Bi4Cu3V2O14 (P-1): calculated and measured properties

Volume. Calculations give 13.42 Å³/atom with DFT (r2SCAN) and 13.46 Å³/atom with r2SCAN+U. Experiment gives 13.40 Å³/atom (293 K, diffraction).